At the PBEsol level, a neutral O interstitial in Cd2SeTe (P1) (24-atom cell, from the pure elements) shows a defect formation energy of -0.39 eV. According to LDA, the point defect Cl_Se in MoSSe (P-6m2, #187) (1/8 substitution) (remark: doubtful: it includes the strain energy of another functional's geometry) has a substitution energy of 0.30 eV. At the r2SCAN+SOC level, the (100) surface of Ge2SiC (Pmn21) (4.6 Å film) shows an electron work function of 4.93 eV. According to PBE, NiAs-type SnCu has an electronic DOS in a window of about ±0.2 eV centered on the Fermi energy of 0.332 states/eV per atom and a ⟨v_F⟩ of 11.06 10⁵ m/s. At the revPBE+D3(BJ) level, AgTeSe2 (I4/mmm, #139) shows a VRH shear modulus G of 29.43 GPa, a Young's modulus (Voigt–Reuss–Hill average) of 78.21 GPa, a highest zone-center phonon frequency of the computed cell of 171.2 cm^-1, a Poisson's ratio ν_H in the Hill approximation of 0.329, a longitudinal wave velocity of the polycrystalline aggregate of 3.990 km s⁻¹ and a v_t (polycrystal) of 2.015 km s⁻¹. According to PBEsol, the point defect V_Co (q = 0) in CoNi (R-3m, #166) (32-atom simulation cell) has an electronic DOS in a window of about ±0.4 eV centered on the Fermi energy of 1.176 states/eV per atom, a spin polarisation of the electronic states near the Fermi level of -67.75 %, a cell spin magnetic moment of 35.74 Bohr magnetons and a largest on-site spin moment of 1.779 Bohr magnetons. According to PBE, the (110) surface of WSiO4 (I41md) (4.3 Å film) has an IP of 5.79 eV. According to PBE, rock salt InN(1 1 0) surface (t_film = 11.5 Å) has an electronic DOS in a window of about ±0.2 eV centered on the Fermi energy of 0.186 states/eV per atom. At the r2SCAN level, the (11-20) surface of NaYbS2 (R-3m) (7.7 Å film) shows a nearest-neighbor distance averaged over all atoms of 2.619 Å, a film thickness (nucleus to nucleus) of 6.000 Å and a min. internuclear distance of 2.531 Å. At the PBE level, BaGa2As2 (P21/c, #14) shows a mean atomic volume of 26.9 A^3/atom. In experiments on BaGa2As2 (P21/c), the volume is 25.62 Å³/atom (200 K, diffraction). At the LDA level, ordered Ga0.5Al0.5P0.5Sb0.5 (R3m, #160) shows a formation energy per atom of -0.24 eV atom⁻¹. At the HSE06 level, ordered Hf0.5Zr0.5O2(0 1 0) surface (P21/m, #11) (t_film = 7.1 Å) shows a CBM depth below vacuum of 1.65 eV. According to MEAM (force field), Pt(0 0 1) surface (t_film = 17.9 Å) has a specific surface energy of 2.27 J m-2. Measurements on Pt (Fm-3m) find a mean surface energy of 2.28 J/m² (polycrystal). At the PBE level, Cu2AgTaSe4 (P-42m, #111) (remark: doubtful: it includes the strain energy of another functional's geometry) shows a ΔH_mix relative to Cu3TaSe4 (P-43m) and Ag3TaSe4 (P-43m) of -6.898 meV per atom. At the PBEsol+D3(BJ) level, a sheet of delta-GaSe (P63mc, #186) (number of layers: 3) shows an energy of cleavage of 0.48 J m-2. According to r2SCAN, ordered PbHf0.25Zr0.25Ti0.5O3 (I4mm, #107) has a mean atomic volume of 13.6 A^3/atom. According to PBEsol, ordered Zr0.5Ti0.5Si(0 1 0) surface (P21/m, #11) (t_film = 5.5 Å) has a specific surface energy of 2.06 J m-2. At the MACE-MPA-0 (machine-learned potential) level, Al substituting for Si in ZnSiO3 (R32) (1 in 8) shows a substitution energy of -0.59 eV. At the GFN1-xTB (tight binding) level, the point defect H_i (q = 0) in Si7C (P-43m, #215) (32-atom simulation cell) shows an electronic DOS in a window of about ±0.4 eV centered on the Fermi energy of 0.211 states/eV per atom. At the PET-OMAD-S (machine-learned potential) level, In6N5As (R3, #146) shows a VRH shear modulus G of 44.42 GPa, a Young's modulus (Voigt–Reuss–Hill average) of 117.4 GPa, an elastic tensor component C11 of 177.5 GPa, an elastic tensor component C12 of 86.76 GPa, an elastic tensor component C13 of 66.93 GPa and an elastic tensor component C33 of 187.8 GPa. At the PW91 level, Ni substituting for Fe in La2FeAlO6 (R-3) (1 in 4) (remark: doubtful: it includes the strain energy of another functional's geometry) shows a substitution energy of 0.67 eV. According to MACE-MPA-0 (machine-learned potential), ScBN2 (Pmc21, #26) has a highest zone-center phonon frequency of the computed cell of 980.0 cm^-1. At the PBE+D3 level, the point defect V_N (q = 0) (site 3 of 8) in ordered Sn0.5Ge0.5Si2N4 (Pm, #6) (28-atom simulation cell) (remark: doubtful) shows a cell spin magnetic moment of 0.494 Bohr magnetons and a largest on-site spin moment of 0.063 Bohr magnetons. According to r2SCAN, a sheet of Hf3ZrS8 has a cell length a of 3.652 Å, a lattice parameter b of 12.65 Å, a nearest-neighbor distance averaged over all atoms of 2.542 Å, a vertical distance between the top and bottom atoms of 2.874 Å and an average distance from S to its 3 nearest neighbors of 2.548 Å. According to PBEsol, a neutral O vacancy (site 4 of 4) in CaGa4O7 (C2/c) (24-atom cell, from the pure elements) (remark: doubtful: it includes the strain energy of another functional's geometry) has a defect formation energy of 4.64 eV. According to LDA, a sheet of GeSb2Se4 (R3m) (2 layers) (remark: doubtful) has an electron work function of 4.63 eV. At the PBEsol level, Na2Sb2TeSe3 (Pm) shows a CBM effective mass of 0.15 mₑ. According to optB88-vdW, ordered In0.75Ga0.25As0.5Sb0.5(0 1 0) surface (Cm, #8) (t_film = 6.6 Å) has an IP of 4.81 eV. According to PBE, LaPt2GeSi(1 0 0) surface (P4/nmm, #129) (t_film = 4.4 Å) has a specific surface energy of 1.14 J m-2. At the PBE level, a neutral Li interstitial in FeAs2 (Pnnm) (24-atom cell) shows a cell spin magnetic moment of 0.993 Bohr magnetons and a largest on-site spin moment of 0.686 Bohr magnetons. At the r2SCAN level, the point defect V_B (q = 0) (site 1 of 3) in YB4 (P4/mbm, #127) (supercell size: 40 atoms, chemical potential limit: Y-rich) shows a defect formation energy of 2.07 eV. According to PET-OMat-S (machine-learned potential), tetragonal HfO2(1 0 0) surface (t_film = 5.4 Å) has a specific surface energy of 1.76 J m-2.